Calculated properties

With PET-OMat-S (machine-learned potential), we obtain for MnZn$_6$O$_8$ [Fm-3m, no. 225] an incompressibility of 146 GPa.
Calculations on VWO$_4$ [Cmmm, no. 65] (uniaxial strain ∥ [100]: -2%) with PBEsol yield a calculated E$_g$ of 0.00 eV.
With PET-OMat-S (machine-learned potential), we obtain for GaCd$_3$N [Pm-3m, no. 221] a cell volume per atom of 20.2 Å^3/atom.
With PBE, we obtain for Ta2Ru2CN3 [P3m1] an enthalpy of formation of 0.03 eV per atom.
With r²SCAN, we obtain for B1 ScAs a ν (Hill average) of 0.230, a longitudinal sound velocity v$_l$ (polycrystalline) of 5.961 km/s, a transverse elastic wave velocity in the polycrystal of 3.530 km/s and a Debye temperature from elastic constants of 424.7 K.
Measurements on MgO (phase not stated) find a band gap of 7.8 eV (bulk value, approximate). Calculations on B4 MgO with PBEsol yield a calculated E$_g$ of 3.37 eV.
Calculations on TlCsCl$_3$ [Fm-3m, no. 225] with PBE0@PBE yield a calculated smallest valence-to-conduction band gap at the same k-point of 3.015 eV.
Calculations on Cd4SeTe3 [Pmm2] with r2SCAN+D3(BJ) yield an arithmetic mean of the Voigt and Reuss shear moduli of 14.04 GPa, a Young's modulus (Voigt–Reuss–Hill average) of 38.18 GPa, a ν (Hill average) of 0.360, a longitudinal sound velocity v$_l$ (polycrystalline) of 3.344 km/s and a transverse elastic wave velocity in the polycrystal of 1.564 km/s.
Calculations on Co3Cu3Sn2 [R-3m] with MACE-MPA-0 (machine-learned potential) yield an arithmetic mean of the Voigt and Reuss shear moduli of 33.24 GPa, a Young's modulus (Voigt–Reuss–Hill average) of 92.84 GPa, a C$_{11}$ of 241.7 GPa, a C$_{12}$ of 106.0 GPa, a C$_{13}$ of 93.11 GPa and a C$_{33}$ of 278.2 GPa.
Experimentally, LiInS2 (Pna21) has a highest zone-centre phonon of 400.4 cm⁻¹ (single crystal, polarized infrared reflectivity fit). Calculations on LiInS2 [P3m1] with PBEsol (remark: without LO-TO splitting) yield a highest phonon wavenumber at q = 0 (without LO–TO splitting) of 420 cm-1.
Calculations on AlBiSc$_2$O$_6$ [P-6m2, no. 187] (at p = 16 GPa) with LDA yield a cell volume per atom of 11.5 Å^3/atom.
With rev-vdW-DF2, we obtain for ScGe2SbTe5 [P3m1] (-3% biaxial strain in the (0001) plane, other dimensions held) (remark: doubtful: the gap is so narrow that the bands may be crossed or inverted) a calculated smallest valence-to-conduction band gap at the same k-point of 0.290 eV.